DFT results

| Compound | Space group | System | Method | Remark | Result | experimental value |
|---|---|---|---|---|---|---|
| orthorhombic Cd4ZnTe5 | Imm2 | biaxial ε∥ = -4.5%, (001) plane | PBE | - | effective mass of electrons 0.06 m_0 | - |
| tetragonal hafnium oxide | - | - | PBE | - | crystallographic density Dx 10.29 g/cm³; mean nearest-neighbour (NN) spacing 2.081 Å; lattice parameter a 3.605 Å; c-axis lattice parameter 5.229 Å; minimum pair distance r_min around Hf sites 2.081 Å | HfO2 (phase not stated): density 10.2 g/cm³ |
| bismuth sulfide | - | atomically thin sheet | PBE | - | mean 2D Young's modulus 66.81 N/m | - |
| rhombohedral indium sulfide | R-3m | - | PBE+D3(BJ) | without LO-TO splitting | ω_max(Γ) 288 1/cm | In2S3 (tetragonal defect spinel, I41/amd): highest zone-centre phonon 367 cm⁻¹ (Raman scattering) |
| monoclinic lanthanum yttrium oxide | Cm | - | PBE | - | average volume per atom 15.4 Å³ per atom | - |
| cubic In4PAs3 | P-43m | - | r2SCAN | - | average volume per atom 27.8 Å³ per atom | - |
| tetragonal Mn2NCl | P-4m2 | - | MACE-MPA-0 (machine-learned potential) | - | average volume per atom 15.0 Å³ per atom | - |
| hexagonal Al2SeS | P-6m2 | - | r2SCAN+D4 | - | computed bandgap energy 1.68 eV | - |
| H2O | P42nm | - | GW (G0W0 from PBE) | - | computed minimum direct band gap 9.069 eV | H2O (ice, P63/mmc): optical gap 7.4 eV (ultraviolet absorption edge) |
| W3Nb2 | Fmmm | - | PET-OMAD-S (machine-learned potential) | - | G_VRH 77.87 GPa; E_Hill 209.3 GPa; Poisson's ratio (Voigt–Reuss–Hill average) 0.344; longitudinal sound velocity vl (polycrystalline) 4.683 km s⁻¹; polycrystalline shear wave velocity 2.283 km s⁻¹; θD^el 300.6 K | - |
| w-boron nitride | P6_3mc | shear strain of +3.38% between the [1-100] and [11-20] directions | PET-OMAD-S (machine-learned potential) | - | strain energy 7.513 meV atom⁻¹; shear stress 12.18 GPa | - |
| monoclinic Pt3NiGeSi3 | Pm | - | RPBE | doubtful: it includes the strain energy of another functional's geometry | formation energy -0.53 eV atom⁻¹ | - |
| tetragonal Sr2RuSnO6 | I4/m | biaxial ε∥ = -0.8%, (001) plane | PBEsol | - | DOS within ~0.2 eV of EF 0.504 states/eV per atom; spin polarization P close to the Fermi level -99.56 %; maximum atom-resolved spin moment 1.373 μ_B; strain energy 1.640 meV atom⁻¹; half-trace of the in-plane stress tensor (compression negative) -2.284 GPa | - |
| rhombohedral Ag2CrMn3O8 | R-3m | - | PBE+U | - | maximum atom-resolved spin moment 3.800 μ_B | - |
| orthorhombic Ga3AlAs4 | Amm2 | under 2 GPa pressure | PBE | - | hole conductivity effective mass (directional harmonic mean) 0.103 m_0 | - |
| rhombohedral BiIn3O6 | R3 | biaxial ε∥ = +2%, (0001) plane | PBE | - | computed bandgap energy 1.74 eV | - |
| orthorhombic Sc3Al2N5 | Immm | shear strain of +4.5% between the [100] and [001] directions | PBEsol | - | mean nearest-neighbour (NN) spacing 2.057 Å; shortest Sc–X distance (X in the first shell) 2.136 Å; longest Sc–neighbour distance in the first coordination sphere 2.246 Å | - |
| orthorhombic Ge2InSb3Se8 | C222 | - | PBE | - | DOS within ~0.4 eV of EF 0.267 states/eV per atom | - |
| MgZnSi2O6 | C2/c | - | r2SCAN | - | effective mass of electrons 0.47 m_0 | - |
| hexagonal WVS4 | P-6m2 | biaxial ε∥ = -3%, (0001) plane | LDA | - | DOS within ~0.2 eV of EF 0.478 states/eV per atom; maximum atom-resolved spin moment 0.000 μ_B | - |
| tetragonal cupric oxide | P4_2/mmc | - | r2SCAN | - | average volume per atom 10.7 Å³ per atom | CuO (C2/c): volume 9.85 Å³/atom (diffraction) |
| rhombohedral AlGa4P3As2 | R3m | - | PET-OMat-S (machine-learned potential) | - | bulk elastic modulus 70 GPa | - |
| rhombohedral InAlO3 | R32 | +0.75% strain applied along the [1-100] axis | PBEsol | - | strain averaged over the two transverse directions -0.240 % | - |
| pyrochlore Pb2Ta2O7 | Fd-3m | - | PBE | - | average volume per atom 14.4 Å³ per atom | - |
| orthorhombic InGaAsBi | Pmm2 | - | PBE | - | formation energy -0.08 eV atom⁻¹ | - |
| galena (lead sulfide) | Fm-3m | - | PBEsol | - | G_VRH 33.13 GPa; E_Hill 83.99 GPa; elastic modulus C11 148.8 GPa; elastic modulus C12 15.91 GPa; elastic modulus C44 19.96 GPa | shear modulus 33 GPa (cubic, polycrystal, 293 K), Young's modulus 83.3 GPa (galena), C11 127 GPa (rock salt, 300 K), C12 29.8 GPa (galena, single crystal, 298 K), C44 24.8 GPa (galena, single crystal, 298 K) |
| Sc2TaAsN4 | P-6m2 | - | PET-MAD-S 1.6 (machine-learned potential) | - | average volume per atom 11.1 Å³ per atom | - |
| normal spinel nickel aluminate | - | +1.5% strain applied along the [110] axis | rigid-ion Morse (force field) | - | average volume per atom 9.4 Å³ per atom | - |
| pyrochlore La2Hf2O7 | Fd-3m | - | LDA | - | computed minimum direct band gap 4.233 eV | - |
| hexagonal PVSe4 | P-6m2 | - | LDA | doubtful | average volume per atom 19.6 Å³ per atom | - |
| cadmoselite (cadmium selenide) | - | - | r2SCAN+D3(BJ) | - | average volume per atom 28.3 Å³ per atom | volume 28.05 Å³/atom (diffraction) |
| 1T-TiSe2 | P-3m1 | at 6 GPa | rev-vdW-DF2 | - | average volume per atom 19.2 Å³ per atom | TiSe2 (P-3m1) at ambient pressure: volume 21.80 Å³/atom (diffraction) |